Computed values

Formula; Symmetry; System; measured; Functional; Remark; Computed band gap E_g [eV]
Y3IrZn2Al3; P-62m; -; -; r2SCAN meta-GGA; -; 0.00
RbCsSF₆; P3m1, No. 156; -; -; HSE06 hybrid DFT; -; 5.68
Ga₂HgPdLa; F222, No. 22; -; -; HISS+SOC; -; 0.00
Be3N2; P63/mmc; -; Be3N2 (Ia-3): band gap = 3.8 eV (film, ellipsometry); HSE06 hybrid DFT; -; 4.65
MnRb₂I₄; I4/mmm, No. 139; -; -; r2SCAN meta-GGA; -; 2.82
AlWO₄; Cmmm, No. 65; -1% biaxial strain in the (001) plane; -; HSE06 hybrid DFT; -; 0.00
Al₂B₃N₅; Imm2, No. 44; +2% biaxial strain in the (001) plane; -; B1WC; -; 4.31
AgZrNb; I4mm, No. 107; -; -; HSE06 hybrid DFT; -; 0.00
Al₂GaP₂Sb; I4̄m2, No. 119; +1% biaxial strain in the (001) plane; -; HSE06 hybrid DFT; -; 1.69
AlGaCdSSe₃; P1, No. 1; -; -; r2SCAN meta-GGA; -; 2.52
r-BN; R3m, No. 160; -2% uniaxial strain along [11-20]; unstrained BN (3-layer polytype, R3m): optical gap = 5.95 eV (8 K, micro-photoluminescence); rev-vdW-DF2; -; 3.99
fluorite-type SrCl₂; -; -; band gap = 7.5 eV (Cl K and L2); mBEEF; -; 6.31
InAl₇As₅Bi₃; R3m, No. 160; on the lattice of InAl7As5Sb3; -; HSE06 hybrid DFT; -; 0.60
TiNa₂TeO₆; Fm3̄m, No. 225; -; -; r2SCAN meta-GGA; -; 2.38
LaNaS₂; R3̄m, No. 166; -; -; LDA+U; -; 2.32
YBO3; Pnma; -; -; TASK; -; 5.91
ordered In₀.₅Ga₀.₅Sb; P4̄m2, No. 115; +1.8% shear strain between [110] and [001]; unstrained In0.5Ga0.5Sb (alloy, F-43m): band gap = 0.34 eV; HSE06 hybrid DFT; -; 0.34
Na2AgPO4; I-42m; -; -; HSE06 hybrid DFT; -; 3.37
ordered Cs₂Te₀.₅Se₀.₅; P4/mmm, No. 123; -; -; DFT (PBEsol); -; 1.80
PRhF₆; R3̄, No. 148; -; -; DFT (PBEsol); -; 1.06
Mg₄Na₂Cs₂As₃P; I4mm, No. 107; at 4 GPa; -; DFT-LDA; -; 0.82
ScYCs₂S₄; P3̄m1, No. 164; -; -; HSE03; -; 2.69
ordered Hg₀.₂Zn₀.₈S; I4̄m2, No. 119; -; -; SCAN+rVV10; -; 1.65
Pt₂SnS₂Se₄; C2/m, No. 12; -; -; rMS-RPBEl; -; 0.66
Be₂RaP₂; I4/mmm, No. 139; -; -; DD-r2SCANH; doubtful: the step to a band edge, which was taken from another method's bands, may not hold here; 1.18
NaAlO2; I-42d; -; -; mBEEF; -; 5.08
ordered BeSe₀.₅Te₀.₅; P4̄m2, No. 115; -; -; WC; -; 1.76
In₂ScGaN₄; Cm, No. 8; -2% biaxial strain in the (100) plane; -; DFT-LDA; -; 1.20
ordered Al₀.₂₅In₀.₇₅Te; I422, No. 97; -; -; HISS; -; 0.31
Zn₄AgInLa₆; I4/mmm, No. 139; +2.4% uniaxial strain along [001], other dimensions held; -; DFT (PBEsol); -; 0.00
chalcopyrite AlCuSe₂; -; -; band gap = 2.71 eV (chalcopyrite); GW (G₀W₀@HSE06); -; 2.37
MgSr2Al7; P-4m2; on the lattice of MgLa2Al7; -; DFT (PBEsol); -; 0.00